Calculated properties

- yttrium ruthenium silicide Y₂RuSi [P4/mmm], fixed Y₂RuAl cell: OFR2 density of states within about 0.2 eV of the Fermi level 0.480 states/eV per atom, mean Fermi velocity 5.490 10⁵ m/s
- iron germanide Fe₃Ge [Fm3̄m], uniaxial [111] strain of +1.2%: HSE density of states within about 0.2 eV of the Fermi level 0.455 states/eV per atom, spin polarisation near the Fermi level -52.28 %, largest spin moment on one atom 2.985 μB, energy relative to the unstrained cell -14.07 meV/atom, uniaxial stress, positive in tension -4.846 GPa [experiment: unstrained Fe3Ge (Pm-3m): ordered moment = 2.2 μB (for Fe, by magnetisation measurements)]
- intermetallic HfTi₂Re [Immm]: GGA-PBEsol density of states within about 0.2 eV of the Fermi level 1.073 states/eV per atom, mean Fermi velocity 2.911 10⁵ m/s, shear modulus (Hill average) 75.72 GPa, Young's modulus (Hill average) 194.4 GPa, Poisson's ratio (Hill average) 0.283, longitudinal speed of sound in a polycrystal 4.725 km/s
- NbNiCuAl [F-43m]: LDA density of states within about 0.2 eV of the Fermi level 0.571 states/eV per atom, mean Fermi velocity 3.889 10⁵ m/s, shear modulus (Hill average) 57.27 GPa, Young's modulus (Hill average) 156.7 GPa, elastic constant C11 235.3 GPa, elastic constant C12 179.0 GPa
- intermetallic WAg₂Ni [Pmmm]: SOGGA density of states within about 0.2 eV of the Fermi level 0.829 states/eV per atom, mean Fermi velocity 3.108 10⁵ m/s
- Mo₃S₅Se [Cm]: rVV10 density of states within about 0.2 eV of the Fermi level 0.484 states/eV per atom, shear modulus (Hill average) 31.11 GPa, Young's modulus (Hill average) 77.78 GPa, Poisson's ratio (Hill average) 0.250
- intermetallic In₂SnBi₂ [C2/m]: r²SCAN (remark: doubtful) density of states within about 0.2 eV of the Fermi level 0.354 states/eV per atom
- intermetallic ZrPtAg₂ [Cmcm]: rSCAN density of states within about 0.2 eV of the Fermi level 0.527 states/eV per atom
- vanadium palladium silicide V₂PdSi₂ [Immm], fixed Ti₂PdSi₂ cell: r²SCAN density of states within about 0.2 eV of the Fermi level 0.600 states/eV per atom
- intermetallic Zr₂TaIn [P4/mmm]: GGA-PBEsol density of states within about 0.2 eV of the Fermi level 0.986 states/eV per atom, mean Fermi velocity 3.476 10⁵ m/s, shear modulus (Hill average) 44.37 GPa, Young's modulus (Hill average) 118.4 GPa, elastic constant C11 158.3 GPa, elastic constant C12 118.7 GPa
- intermetallic VCo₃Al₂ [P4/mmm], uniaxial [001] strain of +1.2%: LDA density of states within about 0.2 eV of the Fermi level 1.205 states/eV per atom, spin polarisation near the Fermi level 3.60 %, largest spin moment on one atom 0.234 μB
- CoPd7 [I4/mmm]: PBEsol+SOC density of states within about 0.2 eV of the Fermi level 1.502 states/eV per atom, largest spin moment on one atom 2.139 μB, largest orbital moment on one atom, in size 0.136 μB
- intermetallic NiAgCu₃ [Imm2]: r²SCAN+rVV10 density of states within about 0.2 eV of the Fermi level 0.420 states/eV per atom
- intermetallic TaMoCo₆ [P6̄m2], fixed TaMoRh₆ cell: r²SCAN (remark: doubtful) density of states within about 0.2 eV of the Fermi level 1.256 states/eV per atom, spin polarisation near the Fermi level -26.53 %, largest spin moment on one atom 1.319 μB
- cobalt boride Co₂B [I4/mcm], ε_biax = +1.6% in the (001) plane, all other strains zero: HSE density of states within about 0.2 eV of the Fermi level 0.254 states/eV per atom, spin polarisation near the Fermi level -12.57 %, largest spin moment on one atom 1.728 μB, energy relative to the unstrained cell 7.578 meV/atom, mean in-plane stress, positive in tension 8.096 GPa [experiment: unstrained Co2B (I4/mcm): ordered moment = 0.764 μB (for Co, saturation magnetization)]
- Ti2WSi2 [P4/mbm]: AM05 density of states within about 0.2 eV of the Fermi level 0.404 states/eV per atom